Task: estimate the r²SCAN+rVV10 result for orthorhombic RbAgZnSe₂ (space group No. 67).
Answer: calculated band gap 1.97 eV

Q: What does HSE06 hybrid DFT give for hexagonal Ho₂OSeF₂ (space group No. 176) (remark: 4f levels left out)?
A: The calculated band gap is 3.88 eV.

Task: estimate the HSE06 hybrid DFT result for monoclinic Bi₂MgMnSe₄Br₂ (space group No. 12).
Answer: calculated band gap 1.99 eV

Q: What does HSE06 hybrid DFT give for Ni2Pd2GeSi (space group P4mm)?
A: The calculated band gap is 0.00 eV.

Task: estimate the HSE06 hybrid DFT result for monoclinic CoHF₃ (space group No. 14).
Answer: calculated band gap 5.08 eV

Q: What does HSE06 hybrid DFT give for orthorhombic AgAuO₂ (space group No. 53)?
A: The calculated band gap is 1.52 eV.

Task: estimate the r2SCAN meta-GGA result for tetragonal YTa₂Ru₂ (space group No. 139).
Answer: calculated band gap 0.00 eV

Task: estimate the HSE06 hybrid DFT result for monoclinic Rb₃FeSe₄ (space group No. 5).
Answer: calculated band gap 1.81 eV

Q: What does HSE06 hybrid DFT give for tetragonal lanthanum ditelluride (space group No. 129)?
A: The calculated band gap is 0.00 eV.

Task: estimate the r2SCAN meta-GGA result for orthorhombic YNiGaGe₂ (space group No. 65).
Answer: calculated band gap 0.00 eV

Task: estimate the HSE06 hybrid DFT result for BaAgSb (space group I41md).
Answer: calculated band gap 0.69 eV

Q: What does HSE06 hybrid DFT give for urea (CH4ON2) (space group P-421m)?
A: The calculated band gap is 6.65 eV.
As measured, it has an optical gap of 6.18 eV (optical data).

Q: What does r2SCAN meta-GGA give for Sc4Zr9Zn11 (space group Cmmm)?
A: The calculated band gap is 0.00 eV.

Q: What does HSE06 hybrid DFT give for orthorhombic Cs₃PbBi₂ (space group No. 72)?
A: The calculated band gap is 0.00 eV.

Task: estimate the r²SCAN+U+rVV10 result for V6O5F19 (space group P1).
Answer: calculated band gap 1.81 eV

Task: estimate the r²SCAN+rVV10 result for monoclinic K₃PrTb₂Te₆ (space group No. 12) (remark: 4f levels left out).
Answer: calculated band gap 1.52 eV